{"compound": "NaSCN", "space_group": "Pnma", "method": "HSE", "computed Eg^dir [eV]": 5.44}
{"compound": "trigonal BaZnO2", "space_group": "P3121, No. 152", "method": "r2SCAN+rVV10", "computed Eg^dir [eV]": 2.84}
{"compound": "monoclinic CuTe2I", "space_group": "P21/c, No. 14", "method": "HSE", "computed Eg^dir [eV]": 1.62, "observed": "optical gap 1.2 eV (single crystal, 298 K, spectral reflectance)"}
{"compound": "orthorhombic Cs2PdTeSe", "space_group": "Imm2, No. 44", "method": "HSE", "computed Eg^dir [eV]": 2.22}
{"compound": "triclinic KZn(SO4)Cl", "space_group": "P-1, No. 2", "method": "r²SCAN", "computed Eg^dir [eV]": 5.35}
{"compound": "SrMg2N2", "space_group": "P-3m1", "method": "HSE", "computed Eg^dir [eV]": 2.91}
{"compound": "orthorhombic PaO2Br", "space_group": "Cmcm, No. 63", "method": "HSE", "computed Eg^dir [eV]": 3.95}
{"compound": "tetragonal Bi2InO4Br", "space_group": "P4/mmm, No. 123", "method": "HSE", "computed Eg^dir [eV]": 3.08}
{"compound": "tetragonal AgSn2F5", "space_group": "I4/mmm, No. 139", "method": "HSE", "computed Eg^dir [eV]": 4.42}
{"compound": "orthorhombic SnBr2", "space_group": "Pnma, No. 62", "method": "HSE", "computed Eg^dir [eV]": 3.12, "observed": "band gap 3.5 eV (single crystal, 300 K, optical absorption)"}
{"compound": "cuspidine-type Er4Al2O9", "method": "HSE", "remark": "4f levels left out", "computed Eg^dir [eV]": 5.97}
{"compound": "tetragonal BiCuOSe", "space_group": "P4/nmm, No. 129", "method": "HSE", "computed Eg^dir [eV]": 1.27, "mass density [g/cc]": 8.83, "decomposition energy (negative if stable) [meV/atom]": -43, "observed": "density 8.9 g/cm³ (298 K, theoretical density from cell)"}
{"compound": "ThNb2O6", "space_group": "C2/m", "method": "r²SCAN", "computed Eg^dir [eV]": 0.48}
{"compound": "orthorhombic CrS", "space_group": "Pbcm, No. 57", "method": "HSE", "computed Eg^dir [eV]": 0.34, "mass density [g/cc]": 4.13, "observed": "CrS (monoclinic, C2/c): density 4.09 g/cm³ (theoretical density)"}
{"compound": "Sm3Ga5HfO14", "space_group": "P1", "method": "r²SCAN", "remark": "4f levels left out", "computed Eg^dir [eV]": 3.88}
{"compound": "orthorhombic RbGaBr4", "space_group": "Pnma, No. 62", "method": "HSE", "computed Eg^dir [eV]": 4.68}
{"compound": "triclinic GaGeO2(PO4)", "space_group": "P1, No. 1", "method": "HSE", "computed Eg^dir [eV]": 6.04}
{"compound": "orthorhombic SbSeBr", "space_group": "Pnma, No. 62", "method": "HSE", "computed Eg^dir [eV]": 2.07, "mass density [g/cc]": 4.85, "decomposition energy (negative if stable) [meV/atom]": -19, "observed": "density 5.57 g/cm³ (298 K, X-ray)"}
{"compound": "rhombohedral CaMgTi2O6", "space_group": "R3, No. 146", "method": "HSE", "computed Eg^dir [eV]": 5.28}
{"compound": "elpasolite Cs2NaScBr6", "space_group": "Fm-3m, No. 225", "method": "HSE", "computed Eg^dir [eV]": 4.54}
{"compound": "tetragonal Cd2(SO4)S", "space_group": "I-42d, No. 122", "method": "HSE", "computed Eg^dir [eV]": 4.13}
{"compound": "orthorhombic GeIBr", "space_group": "Pmmn, No. 59", "method": "HSE", "computed Eg^dir [eV]": 2.10}
{"compound": "Ga2Se5", "space_group": "P21", "method": "HSE", "computed Eg^dir [eV]": 2.02}
{"compound": "LiGe2N3", "space_group": "Imm2", "method": "r2SCAN+rVV10", "computed Eg^dir [eV]": 2.45, "observed": "LiGe2N3 (Cmc21): optical gap 3.9 eV (at room temperature, by diffuse reflectance, on a powder)"}